compound, space group, system, method, remark, result, experiment
LaInN2, P4/mmm, -, PBEsol, -, theoretical density 7.441 g/cc; mean nearest-neighbor separation 2.463 angstrom; a 3.572 angstrom; lattice parameter c 4.927 angstrom; average distance from the In site to its 6 nearest neighbors 2.505 angstrom, -
Hf2SSe2Te, P3m1, "P3m1-type order, 30% pairs of dissimilar atoms", PBE+D3(BJ), -, theoretical density 7.587 g/cc; mean nearest-neighbor separation 2.655 angstrom; a 3.718 angstrom; lattice parameter c 24.67 angstrom, -
CdSc4Te7, P-3m1, -, rev-vdW-DF2, doubtful: the gap is so narrow that the bands may be inverted, reciprocal of the direction-averaged inverse hole effective mass 0.261 mₑ, -
AlGaO3, R3c, "(0001) plane strained biaxially by +3.6%, remaining dimensions unchanged", WC, -, calculated minimum direct band gap 3.375 eV, "AlGaO3 (alloy, R-3c): band gap = 6.45 eV (film, XPS energy-loss onset)"
NiRu2Co, P-6m2, lattice parameters set to MoRu2Co values, PBE, -, calculated bandgap energy 0.00 eV, -
MnFePd3Ni3, Pmmm, +2.4% uniaxial deformation along [010], r2SCAN, -, largest Mn–ligand distance in the first coordination shell 2.771 angstrom; mean transverse normal strain -0.812 %, -
Li16TaNbP8O, R3, biaxially strained by +0.5% in the (0001) plane, PET-OMat-S (machine-learned potential), -, volume 16.2 Å3/atom, -
Sr3Hf3Al16, C2/m, -, PET-OMAD-S (machine-learned potential), -, G_VRH 37.73 GPa; aggregate Young's modulus Y (VRH) 95.10 GPa; VRH Poisson's ratio 0.260; vL (polycrystal) 5.024 km s⁻¹; polycrystalline transverse sound velocity 2.860 km s⁻¹; θD from elastic constants 347.9 K, -
FeCo2Ni, C2/m, -, PBEsol, -, magnetic moment 1.63 Bohr magnetons per atom, -
LaAuIn, P-62m, -, optB88-vdW, doubtful: it includes the strain energy of another functional's geometry, formation energy from the elements -0.80 eV atom⁻¹, -
rock-salt PbTe, Fm-3m, -, LDA, doubtful, ε∞ (isotropic average) 33.16; long-wavelength index of refraction (isotropic average) 5.759, "electronic permittivity = 33 (approximate value), refractive index = 5.7 (rock salt, 300 K)"
CuSn3O4, P4mm, -, LDA, -, formation energy from the elements -1.35 eV atom⁻¹, -
TaNbVN3, Pm, -1.2% biaxial strain in the (100) plane, PBE, -, volume 10.1 Å3/atom, -
ordered Cs0.5K0.5F, R-3m, lattice parameters set to CsAgF2 values, LDA, doubtful, reciprocal of the direction-averaged inverse hole effective mass 2.086 mₑ, -
ordered AlP0.25Sb0.75, Cmmm, -, rSCAN, -, DOS near EF (about ±0.2 eV) 0.460 states/eV per atom, -
NbRuCo, Imma, -, r2SCAN, -, volume 13.9 Å3/atom, -
rock-salt niobium nitride, -, -, LDA, -, DOS near EF (about ±0.2 eV) 0.442 states/eV per atom; avg. Fermi velocity vF 8.756 10⁵ m/s; G_VRH 148.6 GPa; aggregate Young's modulus Y (VRH) 389.8 GPa; elastic stiffness coefficient c11 751.4 GPa; elastic stiffness coefficient c12 140.4 GPa, "shear modulus = 165 GPa (Voigt average of elastic constants measured by neutron scattering), Young's modulus = 360 GPa (cubic, 298 K), C11 = 608 GPa (295 K, neutron scattering), C12 = 134 GPa (295 K, neutron scattering)"
MoRe3, I4/mmm, -, PBE, -, volume 15.2 Å3/atom, -
MgCd2CoO4, Cm, -1.5% uniaxial deformation along [001], PBEsol, -, magnetic moment 0.00 Bohr magnetons per atom, -
RuCoNi2, P-6m2, -, PBEsol, -, volume 11.3 Å3/atom, -
BaMg2P2, P-3m1, biaxially strained by -1.2% in the (10-10) plane, AM05, -, volume 24.5 Å3/atom, -
SnMoS4, Imma, at 1.5 GPa, PBEsol, -, DOS near EF (about ±0.4 eV) 0.488 states/eV per atom, -
GaAlSe3, C2/m, biaxially strained by +2% in the (001) plane, PET-OMat-S (machine-learned potential), -, elastic strain energy 7.456 meV per atom; average in-plane stress (tensile positive) 2.473 GPa, -
Zr2W3Ti3Si8, Pmm2, +0.5% uniaxial deformation along [001], PBE, -, DOS near EF (about ±0.4 eV) 0.570 states/eV per atom, -
Ag2SnWO6, R-3, -, r2SCAN, doubtful, electron effective mass 0.66 mₑ, -
InBSb2, R3m, -, r2SCAN, -, DOS near EF (about ±0.2 eV) 0.178 states/eV per atom; avg. Fermi velocity vF 4.408 10⁵ m/s, -
Mn3Ga, Pm-3n, -, PBEsol, not the ground state; doubtful, magnetic moment 0.26 Bohr magnetons per atom, "Mn3Ga (tetragonal D0_22, I4/mmm): saturation moment per atom = 0.25 μB (approximate value)"
LiCuH2, P63/mmc, -, optB88-vdW, doubtful: it includes the strain energy of another functional's geometry, formation energy from the elements -0.05 eV atom⁻¹, -
Mg8GdIn4, C2/m, -, PBE+U, -, volume 23.9 Å3/atom, -
MnNbO2S2, Pm, P = 8 GPa, PBEsol, -, a 5.013 angstrom; lattice parameter b 3.032 angstrom; lattice parameter c 5.176 angstrom; theoretical density 5.150 g/cc; mean nearest-neighbor separation 2.017 angstrom, -
Nb3Mo3Al2, Pmm2, -, revTPSS, -, DOS near EF (about ±0.2 eV) 0.916 states/eV per atom, -
ordered TiSi0.5Ge0.5, Pmmm, biaxially strained by -1% in the (001) plane, PET-OMAD-S (machine-learned potential), -, elastic strain energy 2.306 meV per atom; average in-plane stress (tensile positive) -2.457 GPa, -